| Crystal | Space group | Case | experiment | Method | Result |
|---|---|---|---|---|---|
| Ca3Ni2H9 | P-3m1 | - | - | DFT (r2SCAN) | calculated band gap 0.00 eV |
| NdMg2FeO6 | Pc | - | - | r²SCAN+U | V/N 10.6 Å^3/atom |
| ZnHfN2 | P3m1 | - | - | HSE06 with spin-orbit coupling | direct–fundamental bandgap difference ΔE_g in HSE06 with SOC 0.38 eV |
| ScAsTe | Pnma | - | - | r²SCAN with spin-orbit coupling | signed inversion gap at the r2SCAN level (positive if normal, negative if inverted) 0.35 eV |
| orthorhombic Ni4ScSi | #65 | (001) surface, nonmagnetic calculation | - | DFT (r2SCAN) | specific surface energy 2.22 J/m² |
| orthorhombic Au8Sr3 | #71 | - | - | MS2 | magnetization M 0.00 Bohr magnetons per atom |
| monoclinic P | #12 | (22-1) surface | - | r²SCAN+D4 | specific surface energy 0.14 J/m² |
| rhombohedral WLaN3 | - | - | band gap = 1.2 eV (powder) | DFT (r2SCAN) | calculated band gap 1.42 eV |
| HfVGe | I4/mmm | (114) surface | - | DFT-PBEsol | specific surface energy 2.33 J/m² |
| LaAgNb2O7 | I-4m2 | - | LaAgNb2O7 (I41/acd): volume = 14.63 Å³/atom (diffraction) | DFT (r2SCAN) | V/N 14.7 Å^3/atom |
| chalcopyrite GaLiTe2 | - | - | - | r²SCAN+rVV10 | bulk elastic modulus 31 GPa |
| orthorhombic Ni2Na4Rb2O5 | #58 | - | - | r²SCAN+rVV10 | G 11.7 GPa; tensile modulus 32.6 GPa |